tetragonal BaSrSi4 (I-4m2), (100) surface, slab thickness = 9.0 Å
functional: PBE+D3(BJ)
DOS near E_F (about ±0.2 eV): 0.400 states/eV per atom

trigonal ZrSSe (P3m1), atomically thin sheet, layer count 1
functional: rev-vdW-DF2
remark: doubtful
VBM depth below vacuum: 6.03 eV

Sn2S3Se (P21/m), sheet, 2 layers
functional: rev-vdW-DF2
cleavage energy E_cl: 0.29 J/m2

wurtzite boron nitride, (11-20) surface, slab thickness = 7.7 Å
functional: HSEsol
theoretical direct band gap: 5.612 eV
experimental value: BN (hexagonal (layered), P63/mmc): smallest direct gap 6.42 eV (film, 300 K, photocurrent excitation spectroscopy)

monoclinic Au2ZnCd (P2/m)
functional: AM05
DOS near E_F (about ±0.4 eV): 0.287 states/eV per atom
mixing energy relative to AuCd and AuZn in the R-3m structure: 26.53 meV per atom

rhombohedral BaHfSbBi (R3m), (11-20) surface, slab thickness = 8.8 Å
functional: optB88-vdW
remark: doubtful: it includes the strain energy of another functional's geometry
surface energy γ: 0.73 J/m2

MgBi, slab model of the (11-20) surface, thickness ~9 Å, Cd replacing the outermost Mg atoms
functional: PBEsol
DOS near E_F (about ±0.2 eV): 0.300 states/eV per atom

Cu6SeS5 (P3m1)
functional: PBEsol
DOS near E_F (about ±0.4 eV): 0.313 states/eV per atom

cubic Hf4Co7Ge6 (Im-3m), neutral Hf antisite on the Co site (Hf_Co) (6-fold site), 34 atoms per supercell
functional: r2SCAN
DOS near E_F (about ±0.4 eV): 0.455 states/eV per atom

rhombohedral GaAl3As4 (R3m), substitutional Cd impurity at the Al site (Cd_Al) (site 3 of 3), 1 out of 12
functional: PBEsol
remark: doubtful
net spin magnetization integrated over the cell: 0.483 Bohr magnetons
largest local spin magnetic moment μ_spin: 0.108 Bohr magnetons

monoclinic Au3Cd2 (C2/m)
functional: PBEsol
lattice parameter a: 9.143 Å
unit cell dimension b: 4.147 Å
cell parameter along the c axis: 6.490 Å
volumetric mass density: 15.11 g/cm^3
average distance from each atom to its closest neighbor: 2.879 Å
angle between the a and c axes of the conventional cell: 133.2 °

aluminum nitride, neutral N monovacancy (V_N), 36 atoms per supercell
functional: PBE
largest local spin magnetic moment μ_spin: 0.039 Bohr magnetons

greenockite (cadmium sulfide), (10-10) surface, slab thickness = 7.3 Å
functional: HSE06@PBE
theoretical direct band gap: 2.467 eV
experimental value: bulk CdS (P63mc): band gap 2.4 eV (bulk)

monoclinic Sn2SSe3 (P2/m), substitutional P impurity at the S site (P_S), 1 out of 4
functional: LDA
remark: doubtful: it includes the strain energy of another functional's geometry
substitutional energy: 2.06 eV

rock salt niobium carbide (Fm-3m), (001) surface, slab thickness = 11.2 Å
functional: PW91
remark: doubtful: it includes the strain energy of another functional's geometry
surface energy γ: 1.30 J/m2
experimental value: NbC (Fm-3m): mean surface energy 2.35 J/m²

beta-zirconium nitride bromide, atomically thin sheet, 2-layer-thick film
functional: PBE+D3(BJ)
average distance from each atom to its closest neighbor: 2.391 Å
vertical distance between the top and bottom atoms: 16.32 Å
mean interlayer distance: 9.755 Å

monoclinic GeSi2O6 (C2), substitutional In impurity at the Ge site (In_Ge), 1 out of 4
functional: LDA
net spin magnetization integrated over the cell: 1 Bohr magnetons
largest local spin magnetic moment μ_spin: 0.117 Bohr magnetons

cesium chloride, slab model of the (110) surface, thickness ~8 Å, Ag replacing the outermost Cs atoms
functional: LDA
average distance from each atom to its closest neighbor: 2.972 Å
vertical distance between the top and bottom atoms: 5.042 Å
substituent–host nearest-neighbor distance in the film: 2.736 Å

trigonal ZrSiC2 (P3m1), (11-20) surface, slab thickness = 8.3 Å
functional: PBEsol
average distance from each atom to its closest neighbor: 1.966 Å
height difference between the highest and lowest nuclei in the film: 6.635 Å
shortest nearest-neighbor distance: 1.775 Å

rhombohedral PdNi4 (R-3m), (10-11) surface, slab thickness = 4.4 Å
functional: PBEsol
theoretical E_gap: 0.00 eV

gallium arsenide, (110) surface, slab thickness = 10.1 Å
functional: PBEsol
VBM depth below vacuum: 4.95 eV
experimental value: ionisation energy 5.47 eV ((110) face)

zirconium diselenide, atomically thin sheet
functional: PBEsol
VBM depth below vacuum: 5.53 eV

Al2TaNbTe8, atomically thin sheet
functional: PBEsol
DOS near E_F (about ±0.4 eV): 0.396 states/eV per atom
mixing energy relative to isostructural AlNbTe4 and AlTaTe4 sheets: -0.319 meV per atom

monoclinic TaMo2Cu2Al6 (Cm), neutral Al monovacancy (V_Al) (next to 6 Al, 2 Cu, 3 Mo and 1 Ta), 33-atom supercell, elemental reference states
functional: PET-MAD-S 1.6 (machine-learned potential)
ΔE_f: 2.31 eV

orthorhombic Sn2GeSiO8 (Cmm2), substitutional Nb impurity at the Sn site (Nb_Sn) (site 2 of 2), 1 out of 8
functional: PBEsol
remark: doubtful
largest local spin magnetic moment μ_spin: 0.394 Bohr magnetons

orthorhombic La3Sn7 (Cmmm), (100) surface, slab thickness = 9.1 Å
functional: LDA
average distance from each atom to its closest neighbor: 3.102 Å
height difference between the highest and lowest nuclei in the film: 7.131 Å
shortest nearest-neighbor distance: 2.874 Å

delta′-niobium nitride
functional: PBE
DOS near E_F (about ±0.2 eV): 0.205 states/eV per atom
average band velocity magnitude at E_F: 4.499 10⁵ m/s

cubic ThSc3 (Pm-3m)
functional: PET-MAD-S 1.6 (machine-learned potential)
V/N: 26.7 Å³/atom

trigonal NbWS3Te (P3m1), neutral W monovacancy (V_W), +0.8% biaxial epitaxial strain on (0001) (ordered-phase indexing), 24-atom simulation cell
functional: rev-vdW-DF2
average outward displacement of the defect's nearest neighbors: -0.011 Å
largest atomic shift in the host crystal: 0.272 Å

alpha-cristobalite SiO2 (P41212), neutral O vacancy, 24-atom cell
functional: PBE
theoretical max. energy gap near E_F: 5.628 eV
theoretical energy of the lowest unoccupied state relative to the highest occupied state: 5.628 eV
experimental value: undoped SiO2 (quartz, P3121): band gap 9.0 eV (approximate)

triclinic Pb5SnS3Se3 (P1), substitutional Br impurity at the S site (Br_S) (next to 5 Pb and 1 Sn), 1 out of 6
functional: PBE
remark: doubtful: it includes the strain energy of another functional's geometry
substitutional energy: 0.07 eV

monoclinic Sc2In2GaN5 (Cm)
functional: r2SCAN
theoretical max. energy gap near E_F: 2.127 eV
theoretical energy of the lowest unoccupied state relative to the highest occupied state: 2.127 eV